Simulation summary

Q: What does r2SCAN give for Mg<sub>3</sub>Pt<sub>3</sub>ZnGe<sub>3</sub> [No. 156]?
A: The ΔH<sub>f</sub> is -0.6 eV per atom.

Q: What does r2SCAN give for CaSc<sub>3</sub>N<sub>4</sub> [No. 221]?
A: The ΔH<sub>f</sub> is -1.6 eV per atom.

Task: estimate the r2SCAN result for HoNbC<sub>2</sub> [No. 227].
Answer: ΔH<sub>f</sub> -0.6 eV per atom

Q: What does r2SCAN+rVV10 give for HgPdCl<sub>6</sub> [No. 163]?
A: The ΔH<sub>f</sub> is -0.6 eV per atom.

Q: What does optB86b-vdW give for rock-salt SrS [Fm-3m]?
A: The ΔH<sub>f</sub> is -2.3 eV per atom.
In the lab, it shows a formation enthalpy of -473 kJ/mol (298 K, thermochemical tables).

Task: estimate the r2SCAN+rVV10 result for CsSb [No. 139].
Answer: ΔH<sub>f</sub> -0.6 eV per atom

Task: estimate the r2SCAN+rVV10 result for Sr13Sn5Te18 [Cm].
Answer: ΔH<sub>f</sub> -1.5 eV per atom

Q: What does r2SCAN give for LiCaTaS4 [Pnma]?
A: The ΔH<sub>f</sub> is -1.6 eV per atom.

Task: estimate the vdW-DF-cx result for Ge2Sb2Te2Se3 [P-3m1].
Answer: ΔH<sub>f</sub> -0.2 eV per atom

Task: estimate the r2SCAN+rVV10 result for RhReAs<sub>2</sub>Te<sub>2</sub> [No. 2].
Answer: ΔH<sub>f</sub> -0.4 eV per atom

Task: estimate the r2SCAN result for AgMoO<sub>2</sub>(AsO<sub>4</sub>) [No. 19].
Answer: ΔH<sub>f</sub> -1.5 eV per atom

Task: estimate the r2SCAN+rVV10 result for Ba<sub>3</sub>Sc<sub>2</sub>O<sub>5</sub>Cl<sub>2</sub> [No. 139].
Answer: ΔH<sub>f</sub> -3.5 eV per atom

Q: What does optB86b-vdW give for SrO [P63/mmc]?
A: The ΔH<sub>f</sub> is -2.9 eV per atom.
In the lab, SrO (rock salt, Fm-3m) shows a formation enthalpy of -3.06 eV/atom.

Q: What does r2SCAN give for Cu<sub>3</sub>Ge [No. 65]?
A: The ΔH<sub>f</sub> is 0.1 eV per atom.

Task: estimate the r2SCAN+D4 result for HfNI [No. 63].
Answer: ΔH<sub>f</sub> -1.7 eV per atom

Task: estimate the r2SCAN+rVV10 result for YSbBr<sub>6</sub> [No. 148].
Answer: ΔH<sub>f</sub> -1.3 eV per atom

Q: What does r2SCAN give for Rb2Y2W3O13 [C2/c]?
A: The ΔH<sub>f</sub> is -2.7 eV per atom.

Task: estimate the r2SCAN result for TlMoO<sub>3</sub>(IO<sub>3</sub>) [No. 33].
Answer: ΔH<sub>f</sub> -1.2 eV per atom

Q: What does PBEsol give for Pt<sub>2</sub>Tl [No. 191]?
A: The ΔH<sub>f</sub> is 0.1 eV per atom.

Q: What does r2SCAN+rVV10 give for KHCl<sub>2</sub> [No. 166]?
A: The ΔH<sub>f</sub> is -1.4 eV per atom.

Q: What does r2SCAN give for K4ZnAs2 [R-3m]?
A: The ΔH<sub>f</sub> is -0.6 eV per atom.

Q: What does r2SCAN+rVV10 give for TaSiTe [No. 129]?
A: The ΔH<sub>f</sub> is -0.4 eV per atom.

Q: What does r2SCAN+rVV10 give for InGeS<sub>3</sub> [No. 148]?
A: The ΔH<sub>f</sub> is -0.6 eV per atom.

Task: estimate the r2SCAN result for B2 ScPt [No. 221].
Answer: ΔH<sub>f</sub> -1.3 eV per atom
Experiment gives it a formation enthalpy of -209.6 kJ/mol.